Within PET-MAD-S 1.6 (machine-learned potential), intermetallic Au5In in #187 is found to have a minimum optical phonon frequency ω_min at the Γ point (imaginary modes negative) of 29.62 1/cm.

As measured, SnS2 (P-3m1) has a thermal conductivity of 3.45 W/(m K) (nanostructure, 16 nm, in the basal plane, 295 K, microfabricated thermoelectric measurement platform). 2H-tin disulfide in #164 ([11-20] axis strained uniaxially by +0.8%) was studied in PET-OMAD-S+D3(BJ) (machine-learned potential), where its minimum optical phonon frequency ω_min at the Γ point (imaginary modes negative) equals 207.8 1/cm, its lattice thermal conductivity at 300 K, averaged over x, y and z equals 9.859 W/(m K), its lattice thermal conductivity perpendicular to the c axis at 300 K equals 13.40 W/(m K), its c-axis phonon thermal conductivity κ_ph at T = 300 K equals 2.770 W/(m K) and its Tr(κ_L)/3 at 300 K with zero isotopic mass variance equals 10.13 W/(m K).

Within rVV10, 3R-gallium selenide ([11-20] axis strained uniaxially by +1.6%) is found to have a minimum optical phonon frequency ω_min at the Γ point (imaginary modes negative) of 54.12 1/cm.

γ-CuTi (biaxial ε_∥ = +1.2%, (100) plane) was studied in hybrid DFT (HSE06), where its minimum optical phonon frequency ω_min at the Γ point (imaginary modes negative) equals 179.3 1/cm.

Within SevenNet-l3i5 (machine-learned potential), intermetallic Ti3Ir2NiAl3 in #189 is found to have a minimum optical phonon frequency ω_min at the Γ point (imaginary modes negative) of 68.50 1/cm.

intermetallic ZrAgSn in #216 was studied in hybrid DFT (HSE06), where its minimum optical phonon frequency ω_min at the Γ point (imaginary modes negative) equals 151.4 1/cm.

Hg2AgAlS4 in I-42m was studied in DFT (r2SCAN), where its minimum optical phonon frequency ω_min at the Γ point (imaginary modes negative) equals 24.61 1/cm.

HgZn4Te5 in I-4m2 (+1.2% shear strain between [100] and [001]) was studied in DFT (r2SCAN), where its minimum optical phonon frequency ω_min at the Γ point (imaginary modes negative) equals 23.96 1/cm.

intermetallic Pt2Cd3 in #164 was studied in DFT-PBEsol, where its minimum optical phonon frequency ω_min at the Γ point (imaginary modes negative) equals 78.71 1/cm.

Within DFT (r2SCAN), Be2Zn3S4Se in I-4m2 is found to have a minimum optical phonon frequency ω_min at the Γ point (imaginary modes negative) of 73.97 1/cm, an average ε_∞ of 5.372, a n_avg (long-wavelength limit, mean over directions) of 2.318 and a birefringence Δn (n_e − n_o) of 0.017.

ordered Cd0.75Zn0.25O in #215 (biaxial ε_∥ = -0.5%, (110) plane) was studied in DFT-PBEsol, where its minimum optical phonon frequency ω_min at the Γ point (imaginary modes negative) equals 71.53 1/cm.

Cu2Ca2SbAs in #187 was studied in DFT-PBEsol, where its minimum optical phonon frequency ω_min at the Γ point (imaginary modes negative) equals 50.68 1/cm.

Within PET-OMat-S (machine-learned potential), intermetallic NbNiCo4 in #216 (cell parameters taken from NbRhCo4) is found to have a minimum optical phonon frequency ω_min at the Γ point (imaginary modes negative) of 80.60 1/cm.

nickel indium germanide (Ni3In2Ge) in #191 (biaxially strained by -2.4% in the (11-20) plane, cell otherwise fixed) was studied in DFT-PBEsol, where its minimum optical phonon frequency ω_min at the Γ point (imaginary modes negative) equals 19.30 1/cm.

Within DFT-PBEsol, yttrium indium nitride (Y3InN) in #221 (biaxially strained by +2.25% in the (001) plane, cell otherwise fixed) is found to have a minimum optical phonon frequency ω_min at the Γ point (imaginary modes negative) of 102.8 1/cm, an e-ph resistivity at 300 K (I ∥ ab) of 25.52 μΩ-cm, a phonon resistivity ρ_ph parallel to c at T = 300 K of 25.91 μΩ-cm, a λ of 0.206 and a conduction-electron mean free path at 300 K of 9.773 nm.

titanium nitride (Ti4N3) in #65 was studied in HSEsol, where its minimum optical phonon frequency ω_min at the Γ point (imaginary modes negative) equals 233.7 1/cm.

Within DFT (r2SCAN), intermetallic PdMgSn in #216 is found to have a minimum optical phonon frequency ω_min at the Γ point (imaginary modes negative) of 153.2 1/cm.

intermetallic Rh5Cu in #123 was studied in PET-OMat-S (machine-learned potential), where its minimum optical phonon frequency ω_min at the Γ point (imaginary modes negative) equals 87.74 1/cm.

Al2Ga2P3As in #156 was studied in PET-OMAD-S (machine-learned potential), where its minimum optical phonon frequency ω_min at the Γ point (imaginary modes negative) equals 51.65 1/cm.

Within DFT (r2SCAN), Cs3TlF4 in R3m (+2% biaxial strain in the (0001) plane) is found to have a minimum optical phonon frequency ω_min at the Γ point (imaginary modes negative) of 34.16 1/cm.

ZnCd3STe3 in #160 (biaxial ε_∥ = +3%, (11-20) plane) was studied in DFT (r2SCAN), where its minimum optical phonon frequency ω_min at the Γ point (imaginary modes negative) equals 26.44 1/cm.

nickel germanide (Ni7Ge) in #225 (biaxial ε_∥ = +3.6%, (001) plane) was studied in DFT-PBEsol, where its minimum optical phonon frequency ω_min at the Γ point (imaginary modes negative) equals 74.95 1/cm.

intermetallic CoNi2Ga in #123 ([001] axis strained uniaxially by -3%) was studied in DFT-PBEsol, where its minimum optical phonon frequency ω_min at the Γ point (imaginary modes negative) equals 174.5 1/cm.

Within SOGGA, lithium barium titanium oxide (LiBa2TiO6) in #225 (remark: doubtful) is found to have a minimum optical phonon frequency ω_min at the Γ point (imaginary modes negative) of 115.6 1/cm.